DFT results

Q: What does DFT (r2SCAN) give for Mo (Im-3m)?
A: The C44 is 107.0 GPa, the Hill-averaged Poisson ratio is 0.299, the polycrystalline P-wave velocity is 6.621 km s⁻¹, the speed of sound (shear waves, polycrystal) is 3.545 km s⁻¹ and the Debye temperature (elastic) is 471.0 K.
Experiment gives it a C44 of 110 GPa (bcc, single crystal, 298 K), a Poisson's ratio of 0.3, a longitudinal speed of sound of 6.25 km/s (polycrystal, 295 K), a transverse speed of sound of 3350 m/s (bcc) and a Debye temperature of 380 K (bcc, 298 K).

Q: What does DFT (PBEsol) give for face-centered cubic lithium?
A: The C44 is 11.75 GPa.

Q: What does rigid-ion Morse (force field) give for Ba2ZrSnO6 (P4/mmm)?
A: The C44 is 89.41 GPa.

Q: What does MACE-MPA-0 (machine-learned potential) give for VNbC2 (P-6m2)?
A: The C44 is 168.3 GPa.

Task: estimate the PBE+D3(BJ) result for In3GaTeSe3 (P3m1).
Answer: C44 8.69 GPa and Hill-averaged Poisson ratio 0.270

Task: estimate the MACE-MPA-0 (machine-learned potential) result for AlO6Sc2Y (R3).
Answer: C44 77.46 GPa, Hill-averaged Poisson ratio 0.301, polycrystalline P-wave velocity 8.003 km s⁻¹, speed of sound (shear waves, polycrystal) 4.269 km s⁻¹ and Debye temperature (elastic) 623.4 K

Q: What does PET-MAD-S 1.6+D3(BJ) (machine-learned potential) give for w-boron nitride?
A: The C44 is 319.6 GPa, the Hill-averaged Poisson ratio is 0.116, the Vickers hardness predicted by an empirical model is 57.54 GPa, the polycrystalline P-wave velocity is 15.78 km s⁻¹, the speed of sound (shear waves, polycrystal) is 10.40 km s⁻¹ and the Debye temperature (elastic) is 1881 K.
In the lab, it shows a Knoop hardness of 3400 kgf/mm² (wurtzite), a longitudinal speed of sound of 16000 m/s (wurtzite, orientational average, inelastic X-ray scattering), a transverse speed of sound of 11450 m/s (wurtzite, orientational average, inelastic X-ray scattering) and a Debye temperature of 1400 K (wurtzite, 300 K). In the lab, BN (cubic, F-43m) shows a Poisson's ratio of 0.121 (298 K, isotropic aggregate average from single-crystal elastic constants).

Task: estimate the DFT (PBE) result for AsBInSb (P3m1) (remark: doubtful).
Answer: C44 29.83 GPa, Hill-averaged Poisson ratio 0.246, Vickers hardness predicted by an empirical model 5.706 GPa, polycrystalline P-wave velocity 4.459 km s⁻¹, speed of sound (shear waves, polycrystal) 2.588 km s⁻¹ and Debye temperature (elastic) 297.6 K

Q: What does PET-OMat-S (machine-learned potential) give for CuLa2O6V (P4/mmm)?
A: The C44 is 4.49 GPa and the Hill-averaged Poisson ratio is 0.419.

Q: What does PET-OMat-S (machine-learned potential) give for CoZnO2 (P3m1) (remark: not the ground state)?
A: The C44 is 32.09 GPa.

Q: What does MACE-MPA-0 (machine-learned potential) give for Cd2SeTe (P3m1)?
A: The C44 is 10.48 GPa, the Hill-averaged Poisson ratio is 0.343, the polycrystalline P-wave velocity is 3.144 km s⁻¹, the speed of sound (shear waves, polycrystal) is 1.537 km s⁻¹ and the Debye temperature (elastic) is 159.4 K.

Q: What does MACE-MPA-0 (machine-learned potential) give for NiSi4Ta (R-3m)?
A: The C44 is 94.36 GPa.

Task: estimate the PET-OMAD-S (machine-learned potential) result for CGeSn2 (P-4m2).
Answer: C44 29.07 GPa, Hill-averaged Poisson ratio 0.332, Vickers hardness predicted by an empirical model 4.441 GPa, polycrystalline P-wave velocity 4.337 km s⁻¹, speed of sound (shear waves, polycrystal) 2.176 km s⁻¹ and Debye temperature (elastic) 261.2 K

Task: estimate the PET-MAD-S 1.6+D3(BJ) (machine-learned potential) result for GaInSb2 (P3m1).
Answer: C44 20.24 GPa, Hill-averaged Poisson ratio 0.273, Vickers hardness predicted by an empirical model 3.724 GPa, polycrystalline P-wave velocity 3.740 km s⁻¹, speed of sound (shear waves, polycrystal) 2.089 km s⁻¹ and Debye temperature (elastic) 219.4 K

Q: What does MACE-MPA-0 (machine-learned potential) give for In2PN (P-4m2)?
A: The C44 is 33.62 GPa.

Task: estimate the DFT (PBE) result for GeSn (P63mc).
Answer: C44 24.51 GPa, Hill-averaged Poisson ratio 0.237, Vickers hardness predicted by an empirical model 4.493 GPa, polycrystalline P-wave velocity 4.027 km s⁻¹, speed of sound (shear waves, polycrystal) 2.363 km s⁻¹ and Debye temperature (elastic) 251.5 K